Calculated properties

| Formula | Space group | Method | Calculated minimum direct band gap [eV] | experiment |
|---|---|---|---|---|
| SnGeS<sub>3</sub> | R-3 | GW (G₀W₀@r2SCAN) | 0.960 | SnGeS3 (P21/c): band gap = 2.23 eV |